{"compound": "Cu2ZrO3", "space_group": "P-1", "method": "r²SCAN", "theoretical Eg^dir [eV]": 0.60}
{"compound": "K2SnI6", "space_group": "I4/m", "method": "HSE06", "theoretical Eg^dir [eV]": 1.45, "theoretical band gap in the presence of spin-orbit coupling [eV]": 1.20}
{"compound": "Mg2Si5N8", "space_group": "Cc", "method": "HSE06", "theoretical Eg^dir [eV]": 4.78}
{"compound": "MgAu2S2", "space_group": "I-42d", "method": "r²SCAN+rVV10", "theoretical Eg^dir [eV]": 2.06}
{"compound": "Au2SbSe3", "space_group": "C2/m", "system": "spin-restricted", "method": "r²SCAN+rVV10", "theoretical Eg^dir [eV]": 0.76}
{"compound": "BaSiAs2S6", "space_group": "P21", "system": "spin-restricted", "method": "r²SCAN", "theoretical Eg^dir [eV]": 2.24}
{"compound": "GaSb3O6", "space_group": "P-1", "method": "r²SCAN+rVV10", "theoretical Eg^dir [eV]": 2.68}
{"compound": "V2SiO4", "space_group": "Fddd", "method": "HSE06", "theoretical Eg^dir [eV]": 3.31}
{"compound": "Mn2W2O9", "space_group": "C2/c", "method": "HSE06", "theoretical Eg^dir [eV]": 2.86}
{"compound": "Fr2NiFeO4", "space_group": "P21/m", "method": "r²SCAN+U", "theoretical Eg^dir [eV]": 1.85}
{"compound": "GaGeF7", "space_group": "C2", "system": "no spin", "method": "r²SCAN+U+rVV10", "theoretical Eg^dir [eV]": 4.82}
{"compound": "NiO (nickelous oxide)", "space_group": "Cmcm", "method": "r²SCAN+U", "theoretical Eg^dir [eV]": 2.22, "experiment": "NiO (R-3m): band gap 3.5 eV (4 K, optical reflectivity)"}
{"compound": "K2SiF6", "space_group": "Fm-3m", "method": "HSE06", "theoretical Eg^dir [eV]": 10.16, "experiment": "optical gap 9.6 eV (powder, 7.3 K, exciton peak in synchrotron VUV luminescence excitation spectrum)"}
{"compound": "HgAs2", "space_group": "P-3m1", "method": "HSE06", "theoretical Eg^dir [eV]": 1.31}
{"compound": "BiRuSiO5", "space_group": "C2/c", "method": "HSE06", "theoretical Eg^dir [eV]": 2.28}
{"compound": "SrNi6Al6TiO18", "space_group": "R-3", "method": "HSE06", "theoretical Eg^dir [eV]": 3.75, "calculated density [g cm⁻³]": 5.13}
{"compound": "La2MgNiO5", "space_group": "C2/c", "method": "r²SCAN+U", "theoretical Eg^dir [eV]": 2.79}
{"compound": "AlPO4 (aluminium orthophosphate)", "space_group": "Pnma", "method": "r²SCAN", "theoretical Eg^dir [eV]": 6.90}
{"compound": "DyVO4 (dysprosium orthovanadate)", "space_group": "Cmc21", "method": "HSE06", "remark": "4f levels left out", "theoretical Eg^dir [eV]": 3.69, "experiment": "DyVO4 (I41/amd): band gap 3.65 eV (powder, diffuse reflectance)"}
{"compound": "CdMn3Ti2O8", "space_group": "Imm2", "method": "r²SCAN+U", "theoretical Eg^dir [eV]": 1.16}
{"compound": "Ag2GeS3", "space_group": "Cmc21", "method": "HSE06", "theoretical Eg^dir [eV]": 1.80, "experiment": "smallest direct gap 2.13 eV (powder, UV-vis diffuse reflectance)"}
{"compound": "Na4AlNH4", "space_group": "R3m", "method": "r²SCAN+rVV10", "theoretical Eg^dir [eV]": 3.95}
{"compound": "Ba4Mg5In2P8", "space_group": "Fddd", "method": "HSEsol", "theoretical Eg^dir [eV]": 1.19, "theoretical band gap in the presence of spin-orbit coupling [eV]": 1.18, "calculated density [g cm⁻³]": 4.12, "energy relative to the most stable decomposition products [meV atom⁻¹]": 56}
{"compound": "TiGeMoO6", "space_group": "P42nm", "method": "r²SCAN+U", "theoretical Eg^dir [eV]": 1.38}
{"compound": "Rb8Ba6Lu6PdTe7O42", "space_group": "R-3", "method": "HSE06", "theoretical Eg^dir [eV]": 1.60}
{"compound": "KCoSe2", "space_group": "C2/c", "method": "r²SCAN+rVV10", "theoretical Eg^dir [eV]": 0.28}
{"compound": "NiScO2", "space_group": "C2/m", "method": "HSE06", "theoretical Eg^dir [eV]": 2.37}
{"compound": "Sc2O2(SeO3)", "space_group": "P-1", "method": "HSE06", "theoretical Eg^dir [eV]": 5.79}
{"compound": "YMn2ScO6", "space_group": "P31m", "method": "HSE06", "theoretical Eg^dir [eV]": 2.63}
{"compound": "CdZn2TeSe2", "space_group": "Cc", "method": "HSE06", "theoretical Eg^dir [eV]": 2.03}
{"compound": "Ni2ScNbO6", "space_group": "R3", "method": "r²SCAN+U", "theoretical Eg^dir [eV]": 3.26}
{"compound": "Ni2MoO6", "space_group": "P1", "method": "r²SCAN+U", "theoretical Eg^dir [eV]": 0.39}